Simulation summary

rock salt LaTe by PBEsol -> volume 32.6 Å³ per atom [lab value: volume 33.11 Å³/atom (diffraction)]
Ho6Co2Ga (space group Immm) by PBE -> lattice constant a 9.191 Å, lattice constant b 9.485 Å, lattice constant c 9.795 Å [lab value: a = 9.294, b = 9.37, c = 9.804 Å (on the paper's own axes)]
orthorhombic NiSiTi (space group Pnma, #62), +2% biaxial strain parallel to (001) by PBE -> density of states within about 0.4 eV of the Fermi level 0.566 states/eV per atom
TaNi3 (space group Pmmn), +0.5% uniaxial strain along [001] by EAM (force field) -> volume 12.0 Å³ per atom [lab value: unstrained TaNi3 (Pmmn): volume 12.22 Å³/atom (diffraction)]
ordered Mg0.5Cd0.5Se (space group P3m1, #156) by vdW-DF-C09 -> volume 27.6 Å³ per atom
CoCuRu (space group Imm2, #44), using the RuIrCo cell parameters by PBE -> density of states within about 0.2 eV of the Fermi level 1.382 states/eV per atom, mean Fermi velocity 2.377 10⁵ m/s, spin polarisation near the Fermi level 10.36 %, largest spin moment on one atom 1.381 μB
ZnHgSeTe (space group Pmm2) by PBE -> volume 30.0 Å³ per atom
C3Ta2W (space group C2/m, #12), under an applied pressure of 5 GPa by PBE -> theoretical band gap 0.00 eV
Hg2ZnTe3 (space group C2) by r2SCAN -> hole mass (harmonic mean over directions) 0.519 m_e, shear modulus (Hill average) 13.32 GPa, Young's modulus (Hill average) 33.05 GPa
SrSnS2 (space group P21/c) by PET-OMat-S (machine-learned potential) -> shear modulus (Hill average) 18.03 GPa, Young's modulus (Hill average) 45.53 GPa, highest zone-centre vibration of the computed cell 252.6 cm⁻¹, Poisson's ratio (Hill average) 0.262, longitudinal speed of sound in a polycrystal 3.700 km/s, transverse speed of sound in a polycrystal 2.100 km/s
ordered AlP0.875As0.125 (space group R3, #146) by PBEsol -> mean electron mass 0.18 electron masses
ordered Sn0.5Ge0.5S0.5Se0.5, 2D sheet, under an in-plane biaxial strain of +2% by LDA -> energy relative to the unstrained cell 6.167 meV/atom, mean in-plane stress, positive in tension 1.193 N/m
Ru5Co (space group P-6m2) by PBEsol -> volume 12.9 Å³ per atom
CoSi2V (space group P21, #4) by MACE-MPA-0 (machine-learned potential) -> shear modulus (Hill average) 89.87 GPa, Young's modulus (Hill average) 232.8 GPa
RuAg (space group Cmmm), on the lattice of CoAg by PBEsol -> mean distance to the nearest neighbour 2.609 Å, mean distance from the Ru site to its 14 nearest neighbours 2.802 Å
Ba2In2O5 (space group I4/mmm) by PBEsol -> energy relative to the Ima2 structure 157.8 meV/atom
Cd4Hg2S3Se3 (space group P3m1, #156) by HSE06 -> theoretical band gap 0.83 eV
Na3SSe5Y3 (space group Cm, #8), under an applied pressure of 1 GPa by r2SCAN -> volume 24.5 Å³ per atom
KNaZn2F6 (space group Fm-3m) by PBE (remark: without LO-TO splitting) -> top optical phonon 519 cm⁻¹
ordered NaCl0.8Br0.2 (space group R-3m, #166), +1.2% biaxial strain parallel to (0001) by LDA -> volume 21.8 Å³ per atom
ordered Sn0.5Si0.5O2 (space group Cmmm, #65) by PBEsol -> lowest optical phonon at the zone centre (negative if imaginary) 135.0 cm⁻¹
CdO (space group P42/mnm, #136) by PBE -> shear modulus (Hill average) 16.56 GPa, Young's modulus (Hill average) 46.54 GPa, elastic constant C11 89.17 GPa, elastic constant C12 68.08 GPa, elastic constant C13 78.69 GPa, elastic constant C33 134.5 GPa
Hf2N2O (space group Cmc21), on the lattice of Ti2N2O by SevenNet-0 (machine-learned potential) -> shear modulus (Hill average) 24.04 GPa, Young's modulus (Hill average) 65.82 GPa, Poisson's ratio (Hill average) 0.369, longitudinal speed of sound in a polycrystal 3.784 km/s, transverse speed of sound in a polycrystal 1.726 km/s, elastic Debye temperature 227.5 K
Al2AsSb (space group R3m), -3% uniaxial strain along [0001] by PBEsol -> mean transverse strain 0.716 %